Calculated properties

Calculations on ZnSe (zinc monoselenide) (+1.5% [001] uniaxial strain) with HSE06 yield a calculated band gap Eg of 2.38 eV. Experiment gives unstrained ZnSe (F-43m) a band gap of 2.67 eV (300 K, direct). Calculations on CdI2-type stannic selenide with vdW-DF3-opt2 yield a calculated band gap Eg of 0.27 eV. In the lab, it shows a band gap of 1.05 eV (approximate value). Calculations on WO3 (tungstia) (Pbcn, orthorhombic) (-1% [100] uniaxial strain) with r2SCAN yield a calculated band gap Eg of 1.94 eV. Measurements on unstrained WO3 (P21/c) find a band gap of 2.6 eV (bulk). With DD-RSH-CAM, we obtain for PdSeO4 (C2/c) (+1.2% uniaxial strain along [100]) a calculated band gap Eg of 5.50 eV. Calculations on La3CdO (Pm-3m, cubic) (+2% [110] uniaxial strain) with r2SCAN+D3(BJ) yield a calculated band gap Eg of 0.00 eV. With PBE0, we obtain for InGaSb2 (P-4m2) (+1.8% shear strain between [110] and [001]) a calculated band gap Eg of 0.84 eV. Experiment gives unstrained Ga0.5In0.5Sb (alloy, F-43m) a band gap of 0.43 eV. With optB86b-vdW, we obtain for HfScGe4 (Pm, monoclinic) a calculated band gap Eg of 0.00 eV. Calculations on Ni6Pt2PdMn3 (C2/m, monoclinic) with WC yield a calculated band gap Eg of 0.00 eV. With LDA, we obtain for Ir4Nb (I4/m, tetragonal) a calculated band gap Eg of 0.00 eV. Calculations on CdAuSn (F-43m) with PBEsol yield a calculated band gap Eg of 0.00 eV. With HSE06, we obtain for FeCo2Ga (Fm-3m) (-0.75% uniaxial strain along [111]) a calculated band gap Eg of 0.00 eV. When unstrained FeCo2Ga (Fm-3m) is measured, the band gap is 0 eV (metallic, no gap). With RS-DDH, we obtain for NaIO3 (sodium iodate) (R3c, rhombohedral) a calculated band gap Eg of 5.00 eV. Calculations on Li2CdGeS2Se2 (C2) with HSE06 yield a calculated band gap Eg of 2.87 eV. With r2SCAN+rVV10, we obtain for GaPdLa (C2/m, monoclinic) a calculated band gap Eg of 0.00 eV. Calculations on VZnO3 (Cmcm, orthorhombic) with HISS yield a calculated band gap Eg of 5.22 eV. With optB88-vdW, we obtain for Na2GeMoN4 (I-4, tetragonal) (uniaxial ε_[001] = +1.6%, ε⊥ = 0) a calculated band gap Eg of 1.61 eV. With evGW0@PBEsol, we obtain for Zn2LiNaCs2Se4 (C222, orthorhombic) a calculated band gap Eg of 3.08 eV. With DD-r2SCANH, we obtain for Zn2Pb3SeSTe3 (Cm, monoclinic) a calculated band gap Eg of 1.08 eV. Calculations on Zn2Mg2SeS3 (C2, monoclinic) with GW (G0W0@r2SCAN) yield a calculated band gap Eg of 4.15 eV. With r2SCAN, we obtain for Ti3TaCN (Imm2, orthorhombic) a calculated band gap Eg of 0.00 eV. Calculations on AlAgAu2 (Cmmm, orthorhombic) with HSE03+SOC yield a calculated band gap Eg of 0.00 eV. Calculations on Zn2Cd2MgS5 (Imm2, orthorhombic) ((001) plane strained biaxially by +1%, remaining dimensions unchanged) with r2SCAN yield a calculated band gap Eg of 2.13 eV. Calculations on CuSiAsS (R3m) with HISS yield a calculated band gap Eg of 1.35 eV. Calculations on Zr2CN (Pnnm, orthorhombic) with HSE06 yield a calculated band gap Eg of 0.00 eV. With HSE06, we obtain for rhombohedral perovskite potassium metaniobate a calculated band gap Eg of 3.48 eV. Calculations on GaCu5 (Cmmm, orthorhombic) (+2% equibiaxial strain in (001)) with WC yield a calculated band gap Eg of 0.00 eV. Calculations on GeSi5 (I-4m2) (at 1 GPa) with SCAN0 yield a calculated band gap Eg of 1.85 eV. Calculations on VTa3 (Cmcm, orthorhombic) with HSE06 yield a calculated band gap Eg of 0.00 eV. With LDA, we obtain for Fe5Pb (P-3m1) a calculated band gap Eg of 0.00 eV. With r2SCAN+SOC, we obtain for In2AlAsSb2 (P3m1) (+1% biaxial strain in the (0001) plane) a calculated band gap Eg of 0.00 eV. Calculations on Au2CaAs2 (I4/mmm, tetragonal) with HSE06 yield a calculated band gap Eg of 0.00 eV. With HSE06, we obtain for AlMnMg (Pmmm, orthorhombic) a calculated band gap Eg of 0.00 eV.